Q: What does DFT-HSE06 give for tetragonal ordered Rb0.5K0.5GaO2 [I-4]?
A: The volume is 15.9 Å³/atom.

Q: What does DFT-r2SCAN give for cubic NaLa3GeS3 [I4132]?
A: The volume is 27.3 Å³/atom.

Q: What does DFT-r2SCAN give for tetragonal TaWCoTl [I4/mmm]?
A: The volume is 17.6 Å³/atom.

Task: estimate the DFT-r2SCAN result for NiPd2Te2 [C2].
Answer: volume 20.2 Å³/atom

Q: What does DFT-r2SCAN give for La6RuGa2 [P-62m]?
A: The volume is 29.1 Å³/atom.

Task: estimate the DFT-r2SCAN result for YRh3Be [Pm-3m].
Answer: volume 15.1 Å³/atom

Task: estimate the r²SCAN+rVV10 result for orthorhombic CsBa3(CN2)(N3)F4 [P21212].
Answer: volume 18.8 Å³/atom

Task: estimate the DFT-r2SCAN result for CuAg5In2 [P4/mmm].
Answer: volume 17.6 Å³/atom

Q: What does DFT-HSE06 give for monoclinic LiCu3ZnSi2S7 [Cc]?
A: The volume is 18.4 Å³/atom.

Task: estimate the r²SCAN+rVV10 result for orthorhombic W3Te2Se4 [Cmcm].
Answer: volume 22.5 Å³/atom

Task: estimate the DFT-r2SCAN result for Mg6HgIn [P-6m2].
Answer: volume 21.4 Å³/atom

Q: What does r²SCAN+rVV10 give for orthorhombic Tl2CuVSe4 [C2221]?
A: The volume is 25.7 Å³/atom.

Q: What does rev-vdW-DF2 give for monoclinic ZrSnSe3 [P21/m]?
A: The volume is 27.5 Å³/atom.

Task: estimate the DFT-r2SCAN result for orthorhombic La2TiN3 [Immm].
Answer: volume 15.8 Å³/atom

Q: What does DFT-r2SCAN give for monoclinic MnOs2 [P2/m]?
A: The volume is 13.7 Å³/atom.

Q: What does DFT-r2SCAN give for monoclinic PbCu2O2 [C2/c]?
A: The volume is 15.0 Å³/atom.
Measurements on PbCu2O2 (C2/c) find a volume of 15.08 Å³/atom (diffraction).

Q: What does DFT-r2SCAN give for Ru3Rh [R-3m]?
A: The volume is 13.6 Å³/atom.

Task: estimate the DFT-r2SCAN result for monoclinic ordered ZnTe0.8Se0.2 [P21].
Answer: volume 27.3 Å³/atom

Task: estimate the DFT-PBEsol result for orthorhombic Ni10In2Pb3Sn4Ge10 [Amm2].
Answer: volume 18.0 Å³/atom

Q: What does DFT-r2SCAN give for B20 PtAl [P213]?
A: The volume is 14.5 Å³/atom.

Q: What does DFT-r2SCAN give for SrPd [Cmcm]?
A: The volume is 27.1 Å³/atom.

Task: estimate the DFT-r2SCAN result for rhombohedral Sc2Hf4Re9Al3 [R-3m].
Answer: volume 16.9 Å³/atom

Task: estimate the r²SCAN+rVV10 result for monoclinic CsLi11TaSb3S16 [P21].
Answer: volume 23.4 Å³/atom

Task: estimate the r²SCAN+rVV10 result for orthorhombic CsZnScS3 [Cmcm].
Answer: volume 24.6 Å³/atom

Task: estimate the DFT-r2SCAN result for orthorhombic Cu2MnGeSe4.
Answer: volume 22.3 Å³/atom

Q: What does DFT-r2SCAN give for BaZnAl4Si2 [P4/mmm]?
A: The volume is 20.9 Å³/atom.

Q: What does DFT-r2SCAN give for Lu7TiPt16Cu8 [P4/mmm]?
A: The volume is 15.9 Å³/atom.

Q: What does r²SCAN+rVV10 give for orthorhombic Mg3In4 [Cmmm]?
A: The volume is 22.9 Å³/atom.

Q: What does r²SCAN+rVV10 give for monoclinic Fe8SnSe18 [P21/c]?
A: The volume is 17.2 Å³/atom.

Task: estimate the DFT-r2SCAN result for Ta2O5 [C2/c].
Answer: volume 12.1 Å³/atom
When Ta2O5 (Pmmm) is measured, the volume is 12.73 Å³/atom (diffraction).

Q: What does r²SCAN+rVV10 give for triclinic EuAg7GaSn3Te4Se8 [P1]?
A: The volume is 28.5 Å³/atom.

Q: What does DFT-r2SCAN give for trigonal Ir6ZnAl5 [P-3m1]?
A: The volume is 13.4 Å³/atom.